Simulation summary

[BLYP] Cs3MoO8 [I-42m] (remark: doubtful: it includes the strain energy of another functional's geometry): E_form = -1.18 eV/atom
[DFT-r2SCAN] MnCo8 [I4/mmm]: E_form = -0.04 eV/atom
[r²SCAN+rVV10] PbHg2Te3 [P-3m1]: E_form = -0.19 eV/atom
[r²SCAN+D4] CTe2 [P42/mnm]: E_form = 1.12 eV/atom
[BEEF-vdW] ZrMnRhGe [F-43m]: E_form = -0.46 eV/atom
[PET-OMat-S (machine-learned potential)] HfCo3Si4 [Pm] (remark: doubtful: it relaxed to a cell whose proportions differ from the given one's by over 8%): E_form = -0.43 eV/atom
[DFT-r2SCAN] Ba2Zn2Sn [C2/c]: E_form = -0.40 eV/atom
[DFT-HSE06] CoRuAg14 [Cmmm] (remark: doubtful: it includes the strain energy of another functional's geometry): E_form = 0.16 eV/atom
[DFT-HSE06] Y3FeMg5 [P-62m] (remark: not the ground state): E_form = 0.01 eV/atom
[TM] GeO2 [Fm-3m] (remark: doubtful: it includes the strain energy of another functional's geometry): E_form = -1.13 eV/atom; vs measured: GeO2 (P3121): formation enthalpy = -550 kJ/mol (298 K, thermochemical tables)
[DFT-r2SCAN] Mg3CdPbO6 [R3m]: E_form = -1.81 eV/atom
[PET-OMat-S+D3(BJ) (machine-learned potential)] Ga6TeSe2S3 [P3m1]: E_form = -0.56 eV/atom
[MACE-MPA-0 (machine-learned potential)] Hf3O5 [C2/c]: E_form = -3.28 eV/atom
[DFT-HSE06] Mg4InSe5 [I4/mmm] (remark: doubtful: it includes the strain energy of another functional's geometry): E_form = -1.19 eV/atom
[PET-OMAD-S (machine-learned potential)] Ga5Al3P8 [Amm2]: E_form = -0.46 eV/atom
[DFT-HSE06] Mg2SnS4 [I-42m]: E_form = -1.04 eV/atom
[DFT-PBEsol] HfSeI2 [R3m] (remark: doubtful: it relaxed to a cell whose proportions differ from the given one's by over 8%): E_form = -0.62 eV/atom
[DFT-HSE06] Ti3Al [Pm-3n]: E_form = -0.18 eV/atom; vs measured: Ti3Al (P63/mmc): formation enthalpy = -100 kJ/mol
[DFT-PBEsol] Ba3ZrTiRuO9 [Amm2]: E_form = -2.83 eV/atom
[vdW-DF-cx] CdCrSi4O10 [P4/ncc] (remark: doubtful: it includes the strain energy of another functional's geometry): E_form = -2.37 eV/atom
[DFT-r2SCAN] MgScBi [P4/nmm]: E_form = -0.47 eV/atom
[TPSS] NdRh6Ge4 [P-6m2] (remark: doubtful: it includes the strain energy of another functional's geometry): E_form = -0.77 eV/atom
[DFT-HSE06] HfRu4Ge3 [Pmmm] (remark: doubtful: it includes the strain energy of another functional's geometry): E_form = -0.59 eV/atom
[optPBE-vdW] La4Ga3Sn [Pmm2]: E_form = -0.66 eV/atom
[optPBE-vdW] AlNi5 [Cmmm] (remark: doubtful: it includes the strain energy of another functional's geometry): E_form = -0.26 eV/atom
[MS-B86bl] Hf2PdS6 [P-1] (remark: doubtful: it includes the strain energy of another functional's geometry): E_form = -0.96 eV/atom
[PET-MAD-S 1.6 (machine-learned potential)] Ag2AlGaSSe3 [P1]: E_form = -0.68 eV/atom
[PET-OMat-S (machine-learned potential)] WSnPtS6 [P3m1] (remark: doubtful: it includes the strain energy of another functional's geometry): E_form = -0.35 eV/atom
[DFT-HSE06] CoIrAgAl3 [I4/mmm] (remark: doubtful: it includes the strain energy of another functional's geometry): E_form = -0.54 eV/atom
[PBEsol+D3] CuGaClBr3 [P1] (remark: doubtful: it includes the strain energy of another functional's geometry): E_form = -0.88 eV/atom
[DFT-PBEsol] Hf2ZrO [Cc]: E_form = -1.44 eV/atom
[DFT-r2SCAN] In5AlP5Sb [P3m1]: E_form = -0.35 eV/atom